Computed values

Crystal & Symmetry & Case & measured & Theory & Remark & Result \\
\hline
4H-SnS2 & P63mc & sheet, 2 layers & SnS2 (P-3m1): ionisation energy = 6.44 eV (single crystal, 300 K, slight surface contamination, possible band bending, XPS) & HSE06@PBE & - & IP 7.27 eV \\
ZrTiN2Cl2 & P2/m & sheet, 1 layer & - & r2SCAN meta-GGA & doubtful: it includes the strain energy of another functional's geometry & energy of cleavage 0.02 J m-2 \\
VSi2 & - & (0001) film, about 8 Å thick, with Cr for the outermost V & - & DFT-LDA & - & electronic DOS in a window of about ±0.2 eV centered on the Fermi energy 0.730 states/eV per atom \\
PtSSe & C2/m & - & - & PBE+D3(BJ) & - & a-axis lattice constant 11.53 angstrom; b-axis lattice constant 3.671 angstrom; c-axis lattice parameter 6.343 angstrom \\
SnGeSSe & Pmc2$_1$ & - & - & GGA-PBEsol & - & CBM effective mass 0.18 m₀ \\
WMoS2Te2 & Cm & - & - & PET-OMAD-S+D3(BJ) (machine-learned potential) & - & modulus of rigidity (Hill average) 53.11 GPa; VRH-averaged elastic modulus E 133.0 GPa; ν$_{VRH}$ 0.252 \\
Ge5Si2C & P3m1 & neutral C vacancy, 32-atom cell, from the pure elements & - & GGA-PBE & doubtful: it includes the strain energy of another functional's geometry & defect formation enthalpy ΔH$_f$ -2.06 eV \\
(100) MoNi surface & P4/nmm & thickness t = 11.0 Å & - & GGA-PBE & - & work function Φ 4.09 eV \\
Li3Cd & Fm-3m & (110) surface, 7.0 Å film & - & PBE+D3 & - & electronic DOS in a window of about ±0.2 eV centered on the Fermi energy 0.560 states/eV per atom \\
dicalcium stannate (Ca$_2$SnO$_4$) & Pbam & - & a = 5.75, b = 9.699, c = 3.266 Å (orthorhombic Pb2PtO4-type, powder XRD, on the paper's own axes) & GGA-PBE & - & a-axis lattice constant 5.793 angstrom; b-axis lattice constant 9.825 angstrom; c-axis lattice parameter 3.303 angstrom \\
ZrTiNbN3 & Imm2 & (010) surface, 4.4 Å film & - & r2SCAN meta-GGA & - & electronic DOS in a window of about ±0.2 eV centered on the Fermi energy 0.453 states/eV per atom \\
ThFe2CSi & Cmcm & (100) surface, 3.9 Å film & - & GGA-PBEsol & - & average distance from each atom to its closest neighbor 2.015 angstrom; slab thickness d between the centres of the outermost atoms 2.314 angstrom; separation of the closest pair of atoms 1.731 angstrom \\
NaScSe$_2$O$_6$ & Pnma & $\mathrm{Hf_{Sc}}$ defect, 1 out of 4 & - & GGA-PBEsol & doubtful: two programs disagree under PBEsol & total spin moment m$_s$ of the cell 1.002 μB; maximum spin magnetic moment on a single atom 0.225 μB \\
Sn$_3$Ge & P$\bar{4}$m2 & $\mathrm{Sn_{Ge}}^{0}$ defect, 32-atom supercell at -1.6% (001) epitaxial strain & - & GGA-PBE & - & mean radial displacement of the defect's first coordination shell (positive outward) 0.136 angstrom; displacement d$_{max}$ of the most displaced host atom 0.136 angstrom \\
tetragonal SrTiO3 & I4/mcm & - & band gap = 3.26 eV (perovskite, single crystal, 3 K, optical absorption) & GGA-PBEsol & - & calculated band-gap energy 1.97 eV \\
WAsBr & - & $\mathrm{P_{As}}$ defect in a sheet, biaxial ε$_∥$ = +2%, doping level 1 in 12 & - & HSE06 hybrid DFT & doubtful & IP 6.24 eV \\
SnMgTiTe$_4$ & - & $\mathrm{Vac_{Ti}}^{0}$ defect in a sheet, pure-element reservoirs, 28-atom supercell & - & r2SCAN meta-GGA & doubtful: it includes the strain energy of another functional's geometry & defect formation enthalpy ΔH$_f$ 2.15 eV \\
AuZn & P63/mmc & (10-10) surface, 3.4 Å film & - & SevenNet-l3i5 (machine-learned potential) & - & γ$_{surf}$ 0.46 J m-2 \\
NbSiC2 & P3m1 & N substituting for C (site 5 of 6), 1 in 18 & - & PET-MAD-S 1.6 (machine-learned potential) & - & substitution energy -0.97 eV \\
(0001) ilmenite lithium metaniobate surface & - & thickness t = 14.2 Å & - & HSE06@PBE & - & IP 7.91 eV \\
Cd$_3$Hg$_3$S$_3$Te$_2$Se & P31m & $\mathrm{Ga_{Hg}}$ defect, 1 out of 9 & - & GGA-PBE & - & calculated electronic gap between occupied and empty levels 0.000 eV \\
GaAl$_4$N$_5$ & R3m & - & - & MACE-MPA-0 (machine-learned potential) & - & modulus of rigidity (Hill average) 111.8 GPa; VRH-averaged elastic modulus E 281.0 GPa; C11 372.9 GPa; C12 117.1 GPa; C13 85.45 GPa; C33 411.5 GPa \\
(110) In$_2$PAs surface & I$\bar{4}$2d & thickness t = 6.3 Å & - & HSE06@PBE & - & IP 5.37 eV \\
(101) Na$_2$Au surface & I4/mcm & thickness t = 11.2 Å & - & r2SCAN+D3(BJ) & doubtful: it includes the strain energy of another functional's geometry & γ$_{surf}$ 0.52 J m-2 \\